Calculated properties

Compound & Space group & System & measured & Functional & Remark & Result \\
\hline
hexagonal KSn2AsBr2 & P-6m2 & - & - & rev-vdW-DF2 & doubtful & VRH shear modulus G 12.90 GPa; E_VRH 33.94 GPa; c11 40.25 GPa; c12 23.94 GPa; c13 22.68 GPa; c33 60.37 GPa \\
BaFe2PAs & I4mm & +1.5% biaxial strain in the (110) plane & - & SCAN & - & cell volume per atom 18.8 Å³/atom \\
monoclinic ordered Ta0.5Nb0.5W & C2/m & C2/m ordered phase, 44% dissimilar pairs & - & PBE+SOC & - & average DOS within approximately ±0.4 eV of the Fermi level 0.663 states/eV per atom \\
monoclinic ordered MgGe0.5Sn0.5N2 & Pc & (001) in-plane biaxial strain of +2% & - & PBE & - & hole eff. mass (directional harmonic avg.) 0.504 mₑ; strain energy Es 7.687 meV per atom; average in-plane normal stress (+ tensile, − compressive) 4.720 GPa \\
trigonal Hf2ZrMoN4 & P3m1 & +1.6% uniaxial strain parallel to [11-20] & - & PBEsol & - & length of lattice vector a 3.049 Å; lattice constant c 11.30 Å; mass density 10.86 g/cm3; mean distance to the closest neighbouring atom 2.235 Å; shortest N–X distance (X in the first shell) 2.204 Å; maximum first-shell N–neighbour separation r_max 2.341 Å \\
cubic BaZrO3 & - & - & - & RPBE & doubtful & hole eff. mass (directional harmonic avg.) 1.313 mₑ \\
monoclinic GeCSi6 & Cm & -3.6% biaxial (100) strain at constant perpendicular cell length & - & r2SCAN & - & mean distance to the closest neighbouring atom 2.099 Å; shortest Si–X distance (X in the first shell) 1.898 Å; maximum first-shell Si–neighbour separation r_max 2.369 Å \\
θ-Al2O3 & C2/m & - & volume 9.37 Å³/atom (diffraction) & PBE & - & cell volume per atom 9.6 Å³/atom \\
tetragonal SnF2 & P4_12_12 & +2% biaxial (110) strain at constant perpendicular cell length & - & PBE & - & minimum optical phonon frequency ω_min at the Γ point (imaginary modes negative) 25.85 cm⁻¹; mean electronic dielectric constant ε∞ 3.105; directionally averaged long-wavelength refractive index 1.762 \\
monoclinic AlB2N3 & Cm & - & - & GW (G0W0@PBE) & - & theoretical lowest direct bandgap 4.980 eV \\
ilmenite-type MnTiO3 & - & - & formation enthalpy -1360.1 kJ/mol (pyrophanite, 298.15 K) & PBEsol & doubtful: it includes the strain energy of another functional's geometry & E_f -2.40 eV atom⁻¹ \\
BaCaHf2O6 & P4/mmm & - & - & PBEsol & - & cell volume per atom 13.9 Å³/atom \\
PtAu & R-3m & - & - & PET-MAD-S 1.6 (machine-learned potential) & - & VRH shear modulus G 35.06 GPa; E_VRH 98.86 GPa; total energy with respect to the P-6m2 structure -36.17 meV per atom; Hill-averaged Poisson ratio 0.410; polycrystalline longitudinal sound velocity 3.391 km/s; isotropic aggregate VS 1.326 km/s \\
L10 PtPd & - & (001) in-plane biaxial strain of -0.5% & - & PBEsol & - & length of lattice vector a 2.738 Å; lattice constant c 3.927 Å; mass density 17.01 g/cm3; mean distance to the closest neighbouring atom 2.738 Å; shortest Pt–X distance (X in the first shell) 2.738 Å; maximum first-shell Pt–neighbour separation r_max 2.757 Å \\
rhombohedral ordered MgS0.5Se0.5 & R-3m & - & - & HSE06 & - & theoretical lowest direct bandgap 3.722 eV \\
trigonal TiAlN2 & P3m1 & - & - & PET-OMat-S (machine-learned potential) & - & c44 73.23 GPa \\
trigonal Ti2Ta & P3m1 & - & - & EAM (force field) & without LO-TO splitting & highest-frequency Γ mode without LO–TO splitting 264 cm⁻¹ \\
rhombohedral ordered In0.5Al1.5O3 & R3 & - & - & BLYP & - & CBM effective mass 0.36 mₑ \\
tetragonal ordered Si0.5Sn0.5 & I-4m2 & - & - & LDA & - & E_f 0.28 eV atom⁻¹ \\
tetragonal LaNi2BiSi & I4mm & in the LaNi2SnSi lattice & - & PBE & - & mean distance to the closest neighbouring atom 2.518 Å; average nearest-neighbor distance at the 5-coordinate Bi site 2.641 Å \\
rhombohedral ordered AlP0.25As0.75 & R3m & - & - & PBEsol & - & E_f -0.46 eV atom⁻¹ \\
K4Mn3O6 & P-1 & - & - & PBE+U & - & length of lattice vector a 5.723 Å; lattice parameter b 5.754 Å; lattice constant c 8.198 Å \\
tetragonal Cd7Ge & P4/mmm & - & - & PBE & - & average DOS within approximately ±0.2 eV of the Fermi level 0.394 states/eV per atom \\
rhombohedral PbZnTe2 & R-3m & - & - & PBEsol & - & cell volume per atom 27.6 Å³/atom \\
cubic BaPbFeBiO6 & F-43m & - & - & rVV10+U & - & theoretical VBM–CBM gap 0.00 eV \\
rhombohedral AgHTa2O6 & R3 & - & - & PBE0@PBE & - & theoretical VBM–CBM gap 4.98 eV \\
orthorhombic Na2GeS3 & Cmc2_1 & - & - & rSCAN & - & cell volume per atom 24.9 Å³/atom \\
tetragonal ScVZn2 & P4/mmm & AFM, alternating (110) planes & - & LDA & - & average DOS within approximately ±0.4 eV of the Fermi level 0.928 states/eV per atom; highest spin magnetic moment among all atomic sites 1.022 Bohr magnetons \\
HfTa4C5 & Immm & +0.5% uniaxial strain along [001] & - & r2SCAN & - & cell volume per atom 11.4 Å³/atom \\
trigonal Pb3C2Ge & P3m1 & - & - & PET-MAD-S 1.6 (machine-learned potential) & - & c44 25.26 GPa \\
monoclinic Zr2Ta3C5 & C2/m & - & - & PBEsol & - & E_f -0.80 eV atom⁻¹ \\
orthorhombic AsTaTe4 & Cmmm & at 2 GPa & - & PBE & - & theoretical VBM–CBM gap 0.00 eV \\